First-principles data

## Pd3Ni5 (space group P2/m)
DFT (LDA) results
total magnetic moment per atom: 0.5 Bohr magnetons per atom

## ordered Sn0.5Ge0.5Se0.25Te0.75 (space group Cm), uniaxially strained by +0.75% along [001]
HSE06@PBE results
computed band-gap energy: 0.4 eV

## YInO2Se (space group P2/m), external pressure of 10 GPa
DFT-PBEsol results
V/N: 17 A^3/atom

## WC-type NbN (space group P-6m2), +1% biaxial strain in the (0001) plane
DFT (LDA) results
DOS within ~0.2 eV of E_F: 0.131 states/eV per atom
E_strain: 5.143 meV/atom
half-trace of the in-plane stress tensor (compression negative): 7.686 GPa

## Sb2Se2Te, two-dimensional (2D) nanosheet, isotropic in-plane strain of -0.8%
PBE+D3(BJ) results
remark: doubtful
conduction band minimum below the vacuum level: 4.4 eV

## ordered Zr0.4Ti0.6N (space group C2/m)
DFT-PBEsol results
V/N: 10 A^3/atom

## BiIr2NbS8 (space group Pmn2_1), +1% biaxial strain parallel to (001)
PET-MAD-S 1.6+D3(BJ) (machine-learned potential) results
E_strain: 1.998 meV/atom
half-trace of the in-plane stress tensor (compression negative): 1.546 GPa

## TiIr2NiSi4 (space group Pm), +2.25% shear, axes [100] and [010]
revTPSS results
computed band-gap energy: 0.0 eV

## alpha-vanadium(V) oxide (space group Pmmn), +3% (100) biaxial strain, out-of-plane dimension fixed
DFT-PBE results
m_h* (harmonic average over directions): 4.325 m_e
E_strain: 8.855 meV/atom
half-trace of the in-plane stress tensor (compression negative): 3.310 GPa

## cadmium chloride, two-dimensional (2D) nanosheet
PBE+D3(BJ) results
computed lowest direct bandgap: 4.103 eV

## Fe3Co4Ni2Sn3 (space group P-3m1)
DFT-PBEsol results
total magnetic moment per atom: 1.2 Bohr magnetons per atom

## GeSi5 (space group P3m1)
GFN1-xTB (tight binding) results
bulk modulus: 83 GPa

## ZrSi3O8 (space group P2/m)
DFT (LDA) results
V/N: 9 A^3/atom

## Cd8S7Se (space group P3m1), +1.5% uniaxial strain along [1-100]
DFT (LDA) results
mean lateral strain ε_lat: -0.552 %

## gamma-silicon nitride, -2.4% biaxial strain parallel to (001)
GFN1-xTB (tight binding) results
computed lowest direct bandgap: 4.509 eV
experimental value: unstrained Si3N4 (Fd-3m): band gap 4.85 eV (powder, soft X-ray emission and absorption)

## ScPb2BiO6 (space group Amm2)
DFT-PBEsol results
V/N: 15 A^3/atom

## LaLuH6 (space group R-3m)
PET-OMat-S (machine-learned potential) results
remark: without LO-TO splitting
highest phonon wavenumber at q = 0 (without LO–TO splitting): 1152 1/cm

## hexagonal-diamond Ge (space group P63/mmc), +3.6% shear strain between [11-20] and [0001]
Tersoff (force field) results
E_strain: 4.879 meV/atom
shear component of the stress tensor: 1.907 GPa

## RbCdScN2 (space group P-4m2), at the lattice parameters of RbMgScN2
GW (G0W0@PBE) results
computed lowest direct bandgap: 2.095 eV

## ZnAl7 (space group P4/mmm)
DFT-r2SCAN results
lowest Γ-point phonon frequency excluding acoustic modes (imaginary reported as negative): 118.5 1/cm

## ordered Ge1.5Si1.5N4 (space group P-6), +0.75% biaxial strain parallel to (0001)
DFT-PBE results
cell parameter a: 7.945 Å
lattice constant c: 3.006 Å
D_calc: 4.186 g/cm3
average nearest-neighbour interatomic distance: 1.781 Å
distance from nitrogen to the closest atom in its first coordination shell: 1.751 Å
longest N–neighbour distance in the first coordination sphere: 1.879 Å

## lanthana (space group P-4m2)
PET-OMat-S (machine-learned potential) results
V/N: 19 A^3/atom
experimental value: La2O3 (Ia-3): volume 18.62 Å³/atom (diffraction)

## cubic CaTiO3 (space group Pm-3m)
DFT-PBEsol results
electron effective mass: 0.53 m_e

## MgCoGaO4 (space group Imma)
DFT-r2SCAN results
total magnetic moment per atom: 0.0 Bohr magnetons per atom

## SnGe3Si2N8 (space group Imm2), +2% biaxial strain in the (001) plane, other dimensions held
HSE06@PBE results
computed band-gap energy: 3.0 eV

## TlAuBi2 (space group P4/mmm)
PET-OMAD-S (machine-learned potential) results
elastic stiffness coefficient c11: 66.37 GPa
elastic stiffness coefficient c12: 67.81 GPa
elastic stiffness coefficient c13: 57.42 GPa
elastic stiffness coefficient c33: 63.88 GPa
elastic stiffness coefficient c44: 9.87 GPa

## VHfSi2 (space group P2_1/m)
PET-MAD-S 1.6 (machine-learned potential) results
G_H: 103.3 GPa
modulus of elasticity (Hill average): 254.9 GPa

## ordered Ge0.4Si0.6 (space group C2/m), -1.2% biaxial strain parallel to (001)
PET-OMAD-S (machine-learned potential) results
E_strain: 2.596 meV/atom
half-trace of the in-plane stress tensor (compression negative): -1.676 GPa

## ZrTi3NbN5 (space group I4mm), +3% biaxial strain in the (001) plane
DFT-r2SCAN results
DOS within ~0.2 eV of E_F: 0.459 states/eV per atom
E_strain: 33.94 meV/atom
half-trace of the in-plane stress tensor (compression negative): 16.36 GPa

## AuIn (space group P4/mmm), +3% uniaxial strain along [001]
MACE-MPA-0 (machine-learned potential) results
E_strain: 0.348 meV/atom
tension-positive uniaxial stress: 0.090 GPa

## Cd4ZnSe5 (space group Imm2)
DFT-r2SCAN results
ΔH_f: -0.8 eV atom⁻¹

## gamma-alane
HSE06@PBE results
computed band-gap energy: 4.3 eV
experimental value: AlH3 (R-3c): optical gap 3.72 eV (powder, UV-vis diffuse reflectance absorption edge)